Calculated properties

compound & space group & system & theory & remark & result & lab value \\
\hline
Ga6WTi (010) & C2/m & 9.5 Å film & GGA-PBE & - & surface energy γ 1.28 J m-2 & - \\
SiO2 & - & (001)-oriented slab, about 7 Å thick & HSE06@PBE & - & ionization energy 9.49 eV & - \\
MoNb5N6 & P-6m2 & - & GGA-PBEsol & - & average DOS within approximately ±0.4 eV of the Fermi level 0.276 states/eV per atom & - \\
Mg2Zn3SeTe4 & Cm & neutral Te vacancy (site 4 of 4), 30-atom cell & GGA-PBE & - & average outward movement of the atoms coordinating the defect site -0.310 Å; maximum host-atom displacement 0.517 Å & - \\
CuO (101) & P42/mmc & 7.7 Å film & GGA-PBEsol & - & surface energy γ 0.97 J m-2 & - \\
Al5N3As2 (100) & I-4m2 & 7.1 Å film & GGA-PBE & - & mean nearest-neighbor separation 2.034 Å; film thickness measured between the outermost atomic centers 6.643 Å; shortest interatomic distance 1.872 Å & - \\
chalcopyrite AgGaSe2 & I-42d & As substituting for Se, 1 in 16 & DFT-LDA & doubtful: it includes the strain energy of another functional's geometry & energy of substitution 1.34 eV & - \\
VCrP2 (010) & Imm2 & 6.3 Å film & DFT-LDA & doubtful & surface energy γ 3.12 J m-2 & - \\
1T-TiSe2 & - & atomically thin sheet, 3 layers & DFT-LDA & - & cleavage energy 0.34 J m-2 & - \\
body-centered tetragonal In (001) & - & 11.3 Å film & GGA-PBEsol & - & average DOS within approximately ±0.2 eV of the Fermi level 0.500 states/eV per atom & - \\
L12 Fe3Ge & - & - & DFT-LDA & - & average DOS within approximately ±0.2 eV of the Fermi level 0.866 states/eV per atom; average vF 2.228 10⁵ m/s; spin polarization around the Fermi energy -66.43 %; largest on-site spin moment 2.075 μ_B & ordered moment = 2.2 μB (for Fe, by magnetisation measurements) \\
Mg3CdO4 (010) & Cm & 6.7 Å film & GGA-PBE & - & surface energy γ 1.08 J m-2 & - \\
Li3PS4 & I-42m & - & DFT-LDA & doubtful: it includes the strain energy of another functional's geometry & heat of formation -1.06 eV atom⁻¹ & - \\
VCl3 & - & atomically thin sheet & GGA-PBEsol & - & net magnetic moment μ 0.50 μB per atom & - \\
tetragonal PdF2 (001) & - & 6.9 Å film & SevenNet-l3i5 (machine-learned potential) & - & surface energy γ 0.47 J m-2 & - \\
GaScIn2O6 & R3 & - & MACE-MPA-0 (machine-learned potential) & - & heat of formation -2.25 eV atom⁻¹ & - \\
W3V (010) & Cmmm & 4.4 Å film & DFT-LDA & doubtful: it includes the strain energy of another functional's geometry & surface energy γ 3.67 J m-2 & - \\
PbIn & - & (010)-oriented slab, about 10 Å thick ({110} on the underlying cubic axes), with Tl for the outermost In & GGA-PBEsol & - & vacuum work function 3.79 eV & - \\
PbSn4Ge3Se8 & - & atomically thin sheet & HSEsol & doubtful: it includes the strain energy of another functional's geometry & alloy formation energy referenced to the corresponding SnGeSe2 and SnPbSe2 sheets -1.320 meV atom⁻¹ & - \\
galena (PbS) & - & neutral S monovacancy, 32-atom cell, Pb-rich & GGA-PBE & doubtful & formation energy 0.94 eV & - \\
1T-VTe2 & P-3m1 & sheet, 4 layers & vdW-DF-C09 & - & net magnetic moment μ 0.35 μB per atom & - \\
BiAgOCl2 & Cmcm & - & rev-vdW-DF2 & - & cell volume per atom 21.0 Å^3/atom & - \\
Zr3TiO8 & I-42m & - & GGA-PBEsol & - & cell parameter a 5.022 Å; c 10.38 Å & - \\
LiMgPdHg & F-43m & Zn substituting for Hg, 1 in 8 & GGA-PBE & - & average DOS within approximately ±0.4 eV of the Fermi level 0.337 states/eV per atom & - \\